First-principles data

When Fe3Ni2 [P4/mmm] (+1.2% biaxial strain in the (001) plane) is calculated with PET-OMat-S (machine-learned potential), the total energy per atom referenced to zero strain is 2.071 meV per atom and the average in-plane stress (tensile positive) is 2.351 GPa. When In3AlO6 [R3] (+2.4% biaxial strain in the (10-10) plane) is calculated with MACE-MPA-0 (machine-learned potential), the total energy per atom referenced to zero strain is 11.01 meV per atom and the average in-plane stress (tensile positive) is 6.022 GPa. When WMoO6 [P4212] is calculated with DFT (PBEsol), the atomic volume is 13.5 Å3/atom. When hexagonal MnTe (spin polarization neglected) is calculated with DFT (PBE), the electronic DOS in a window of about ±0.4 eV centered on the Fermi energy is 1.258 states/eV per atom. We ran DFT (PBEsol) on In2GaAlO6 [R3] (+1.5% biaxial strain in the (11-20) plane, other dimensions held) and found that its average electron effective mass is 0.21 m_e. When the silver tantalum niobium oxide Ag2TaNbO6 [R3, No. 146] (under biaxial strain of -1% in the (11-20) plane) is calculated with DFT (PBE), the length of lattice vector c is 13.84 angstrom, the mass density is 7.838 g/cm3, the average nearest-neighbor distance ⟨dNN⟩ is 2.029 angstrom, the shortest O–neighbor distance in the first coordination shell is 1.916 angstrom, the largest O–ligand distance in the first coordination shell is 2.129 angstrom and the out-of-plane strain normal to (11-20) is 1.092 %. We ran DFT (PBEsol) on the copper zinc tin sulfide Cu2ZnSnS4 [I-4, No. 82] (+1% uniaxial strain parallel to [001]) and found that its mean strain normal to the load axis is -0.391 %. When Re2Se3Te [P3m1, No. 156] is calculated with PBE+D3(BJ), the mass density is 9.956 g/cm3, the average nearest-neighbor distance ⟨dNN⟩ is 2.550 angstrom, the unit cell dimension a is 3.325 angstrom, the length of lattice vector c is 12.84 angstrom and the ⟨dNN⟩ (Re site, 6-fold coordination) is 2.573 angstrom. As measured, unstrained MoSi2 (I4/mmm) has a volume of 13.42 Å³/atom (diffraction). We ran PET-OMAD-S (machine-learned potential) on C40 MoSi2 (+0.8% uniaxial strain parallel to [1-100]) and found that its atomic volume is 13.3 Å3/atom. When PtBi2 intermetallic [P31m, No. 157] (under biaxial strain of -3% in the (0001) plane, other dimensions fixed) is calculated with DFT (PBE) (remark: doubtful), the total energy per atom referenced to zero strain is 23.56 meV per atom. When the calcium zirconium hafnium oxide Ca2ZrHfO6 [R3m, No. 160] is calculated with WC, the hole eff. mass (directional harmonic avg.) is 1.513 m_e. We ran DFT (r2SCAN) on the zirconium niobium nitride Zr3Nb2N5 [R-3m, No. 166] and found that its ΔEf is -1.65 eV atom⁻¹. When L21 AlRu2Nb is calculated with LDA (VWN), the electronic DOS in a window of about ±0.2 eV centered on the Fermi energy is 0.080 states/eV per atom. When TaSi [P63/mmc] is calculated with optB88-vdW, the atomic volume is 21.0 Å3/atom. Experiment gives Na2O (Fm-3m) a volume of 14.25 Å³/atom (diffraction). We ran DFT (r2SCAN) on antifluorite Na2O and found that its atomic volume is 13.8 Å3/atom. When CoNiSi4 [R-3m] (-0.75% uniaxial strain along [0001]) is calculated with DFT (PBEsol), the unit cell dimension a is 3.776 angstrom, the length of lattice vector c is 18.37 angstrom, the mass density is 5.052 g/cm3, the average nearest-neighbor distance ⟨dNN⟩ is 2.286 angstrom, the shortest Ni–neighbor distance in the first coordination shell is 2.320 angstrom and the largest Ni–ligand distance in the first coordination shell is 2.335 angstrom.